DFT results

With WC, we obtain for a Hf_{Zr} center (13-fold site) in CoSn2Zr6 (space group P-62m, hexagonal) (1/18 substitution) a DOS within ~0.4 eV of EF of 1.058 states/eV per atom.
Calculations on a Si_{Sn} center (site 1 of 2) in S2Sn (space group R-3m, rhombohedral) (1/12 substitution) with HSE (remark: doubtful: it includes the strain energy of another functional's geometry) yield a substitution energy E_sub of 0.04 eV.
With HSE, we obtain for the GaInTe3 (001) surface (space group P2_1/c, monoclinic) (d_slab = 11.0 Å) a calculated lowest direct bandgap of 1.542 eV.
With HSE, we obtain for Ge3Si (space group R3m) a calculated largest spacing between adjacent energy levels near the Fermi level of 1.047 eV and a calculated energy gap between occupied and unoccupied states of 1.047 eV.
Calculations on the SmTl3 (111) surface (space group Pm-3m, cubic) (d_slab = 5.5 Å) with r²SCAN+SOC yield a net magnetic moment μ of 1.52 Bohr magnetons per atom.
With HSE, we obtain for the GeIrTi (010) surface (space group Pnma, orthorhombic) (d_slab = 7.9 Å) a calculated Eg of 0.31 eV. In experiments on bulk GeIrTi (Pnma), the band gap is 0 eV (a metal, no gap).
With r²SCAN+SOC, we obtain for As substituting for Ru (site 2 of 2) in 9R-BaRuO3 (space group R-3m) (1 in 6) (remark: doubtful: it includes the strain energy of another functional's geometry) a substitution energy E_sub of -0.10 eV.
With rev-vdW-DF2, we obtain for a (10-10) film of Cu7Zn2 (approx. thickness 12 Å, Ni instead of the outermost Cu) a work function φ of 4.96 eV.
Calculations on a (0001) film of EuHg3 (approx. thickness 8 Å, La instead of the outermost Eu) with r²SCAN yield a work function φ of 3.67 eV.
With r²SCAN-L, we obtain for the In3Ir2Mg3Pd (10-10) surface (space group P-62m, hexagonal) (d_slab = 19.9 Å) (remark: doubtful: it includes the strain energy of another functional's geometry) an E_surf of 1.18 J/m².
With HSE, we obtain for a (11-20) film of Br6CrMgRb (~10 Å thick) a net magnetic moment μ of 0.33 Bohr magnetons per atom.
Calculations on Mg2O3S2Zn3 (space group P1, triclinic) with HSE yield a V/N of 14.9 Å³/atom.
Calculations on Al2SSeTe (space group Cc, monoclinic) with r²SCAN+D3(BJ) (remark: doubtful: it includes the strain energy of another functional's geometry) yield an Al2Se2Te–Al2S2Te mixing energy (I41md endmembers as reference) of 0.943 meV/atom.
Calculations on the (010) surface of Mg2Ta2O7 (space group P-1) (5.1 Å film) with TASK yield an ionization energy of 7.04 eV.
With HSE, we obtain for FeNi4Zr (space group F-43m, cubic) a DOS within ~0.4 eV of EF of 0.410 states/eV per atom, a spin polarisation of the electronic states near the Fermi level of -13.32 % and a largest atomic spin magnetic moment of 3.465 μ_B.
Calculations on a Bi_{Sn} center in Ca2SnTe3 (space group C2/m, monoclinic) (1/5 substitution) with r²SCAN yield an a-axis length of 7.857 Å, a unit cell dimension b of 13.58 Å, a c lattice constant of 4.519 Å, an average distance from the dopant site to its 6 nearest neighbors of 3.219 Å and a relative change in volume per atom of 0.417 %.